Computed values

Formula & Symmetry & Case & Functional & Remark & Result & experiment \\
\hline
CoRh3S4Sb4 & R3 & keeping the CoRh3As4S4 lattice & LC-ωPBE & - & calculated smallest valence-to-conduction band gap at the same k-point 6.208 eV & - \\
AlH6Lu & R-3m & at 6 GPa & PBEsol & - & calculated smallest valence-to-conduction band gap at the same k-point 2.495 eV & - \\
C2H6Cl5TaTe & Cmc2_1 & strained +1.8% in shear between [010] and [001] & revPBE0 & - & calculated smallest valence-to-conduction band gap at the same k-point 3.571 eV & - \\
InS2Sb3Te4 & Pm & biaxially strained by +1% in the (001) plane & rev-vdW-DF2 & doubtful: the gap is so narrow that the bands may be crossed or inverted & calculated smallest valence-to-conduction band gap at the same k-point 0.613 eV & - \\
NaGaTe2 & P-4m2 & +1% biaxial strain in the (001) plane & PBE0 & - & calculated smallest valence-to-conduction band gap at the same k-point 1.814 eV; median optical transition energy E_med 5.909 eV & - \\
α-N & Pa-3 & -3.6% uniaxial strain along [110] & DD-RSH-CAM & - & calculated smallest valence-to-conduction band gap at the same k-point 14.99 eV & N2 (Pa-3): optical gap 8.5 eV (film, 6 K, VUV absorption) \\
MoS8W3 & Imm2 & -1% axial strain in the [100] direction & LDA & - & calculated smallest valence-to-conduction band gap at the same k-point 1.608 eV & Mo0.25W0.75S2 (alloy, P63/mmc): optical gap 1.9 eV (1 layer, reflectance contrast at room temperature) \\
As3In5S3 & Pmm2 & biaxially strained by +2.4% in the (010) plane & PBE0 & - & calculated smallest valence-to-conduction band gap at the same k-point 1.590 eV & - \\
C12H12CrO6 & R3 & at 1.5 GPa & RS-DDH & - & calculated smallest valence-to-conduction band gap at the same k-point 5.773 eV & - \\
Cd2HgMg3Se6 & P3m1 & at 2 GPa & ωB97X & - & calculated smallest valence-to-conduction band gap at the same k-point 5.973 eV & - \\
CdP2 & Pna21 & at 4 GPa & HSE06 & - & calculated smallest valence-to-conduction band gap at the same k-point 2.574 eV; orientationally averaged effective hole mass (harmonic average) 0.537 mₑ & CdP2 (P43212) at ambient pressure: band gap 2.02 eV (single crystal, 293 K) \\
KSbSr & P4/nmm & - & PBEsol & - & calculated smallest valence-to-conduction band gap at the same k-point 1.216 eV & - \\
Al2F8Hf & C2/m & biaxially strained by +1% in the (010) plane & GW (G₀W₀@HSE06) & - & calculated smallest valence-to-conduction band gap at the same k-point 6.718 eV & - \\
Ge2HfO8Ti & Imm2 & under biaxial strain of +1.5% in the (001) plane, other dimensions fixed & optB88-vdW & - & calculated smallest valence-to-conduction band gap at the same k-point 1.499 eV & - \\
C2H6Zn & P2_1/c & - & HSE06+D3(BJ) & - & calculated smallest valence-to-conduction band gap at the same k-point 5.701 eV & - \\
MgTa2O6 & P42/mnm & -3% biaxial strain in the (001) plane & DSH & - & calculated smallest valence-to-conduction band gap at the same k-point 5.661 eV & unstrained MgTa2O6 (P42/mnm): band gap 4.28 eV (absorption edge in optical transmission) \\
CI4 (carbon tetraiodide) & I-42m & -0.8% axial strain in the [110] direction & rev-vdW-DF2 & - & calculated smallest valence-to-conduction band gap at the same k-point 0.706 eV & - \\
K6OSe2 & P-3m1 & +4.5% shear strain between [1-100] and [0001] & LAK & - & calculated smallest valence-to-conduction band gap at the same k-point 2.047 eV & - \\
BaGeO3 (barium germanate) & R-3m & keeping the BaSiO3 lattice & TPSS & - & calculated smallest valence-to-conduction band gap at the same k-point 3.413 eV & - \\
CSe2 & P42/mnm & at 3 GPa & r2SCAN+D3(BJ) & - & calculated smallest valence-to-conduction band gap at the same k-point 1.835 eV & - \\
SnO & Pca21 & +3% uniaxial strain along [100] & DSH & - & calculated smallest valence-to-conduction band gap at the same k-point 2.719 eV; median optical transition energy E_med 5.375 eV & unstrained SnO (P4/nmm): smallest direct gap 2.27 eV \\
IrSbTe & P21/c & - & HSEsol & - & calculated smallest valence-to-conduction band gap at the same k-point 0.998 eV & - \\
spinel cadmium gallate & - & at 4 GPa & evGW@r2SCAN & - & calculated smallest valence-to-conduction band gap at the same k-point 4.237 eV & CdGa2O4 (Fd-3m) at ambient pressure: band gap 3.5 eV (powder, diffuse reflectance) \\
tetragonal tungsten trioxide & P4/ncc & +0.75% axial strain in the [001] direction & TPSSh & - & calculated smallest valence-to-conduction band gap at the same k-point 1.831 eV; median optical transition energy E_med 5.486 eV & unstrained WO3 (P21/c): smallest direct gap 3.5 eV (direct optical gap, photoelectrochemical) \\